Calculated properties

Compound; Symmetry; Case; Method; Result; experimental value
orthorhombic Fe14AlGa; Cmmm, orthorhombic; -; WC; "density of states within about 0.4 eV of the Fermi level 0.989 states/eV per atom; spin polarisation near the Fermi level 4.20 %; largest spin moment on one atom 2.210 μB"; -
rhombohedral Mo6Al7; R-3m, rhombohedral; uniaxially strained by -2% along [0001]; GGA-PBEsol; "density of states within about 0.4 eV of the Fermi level 0.551 states/eV per atom; energy relative to the unstrained cell 6.180 meV/atom; uniaxial stress, positive in tension -6.931 GPa"; -
Y2Hf3TiRh6; I4mm; -; AM05; density of states within about 0.4 eV of the Fermi level 0.776 states/eV per atom; -
monoclinic TiTa2NbS8; P2/m, monoclinic; -; r²SCAN+D3(BJ)-ATM; density of states within about 0.4 eV of the Fermi level 0.474 states/eV per atom; -
tetragonal Ti4RuFe3; I4/mmm, tetragonal; (001) in-plane biaxial strain of -1.5%; BLYP; density of states within about 0.4 eV of the Fermi level 0.510 states/eV per atom; -
Mg3WPd12; P4/mmm; -; GGA-PBEsol; density of states within about 0.4 eV of the Fermi level 0.723 states/eV per atom; -
hexagonal HfNi6Ge6; P6/mmm, hexagonal; (0001) in-plane biaxial strain of -1.5%; r²SCAN; "density of states within about 0.4 eV of the Fermi level 0.558 states/eV per atom; energy relative to the unstrained cell 6.047 meV/atom; mean in-plane stress, positive in tension -5.025 GPa"; -
Sc2IrNi2Pt; P-1; -; BEEF-vdW; density of states within about 0.4 eV of the Fermi level 0.882 states/eV per atom; -
monoclinic Y4CuO7; C2/m, monoclinic; -; HSE; density of states within about 0.4 eV of the Fermi level 0.046 states/eV per atom; -
monoclinic Ni2GaS3; Cm, monoclinic; Imm2 ordering; r²SCAN-L; density of states within about 0.4 eV of the Fermi level 0.858 states/eV per atom; -
orthorhombic chromium diantimonide; Pnn2, orthorhombic; uniaxial [100] strain of +2%, laterally clamped; DFT-LDA; "density of states within about 0.4 eV of the Fermi level 0.420 states/eV per atom; largest spin moment on one atom 2.986 μB"; unstrained CrSb2 (marcasite, Pnnm): ordered moment = 1.94 μB (for Cr, neutron diffraction)
monoclinic CoPdB2; P21/c, monoclinic; uniaxially strained by +1% along [010]; BEEF-vdW; density of states within about 0.4 eV of the Fermi level 0.476 states/eV per atom; -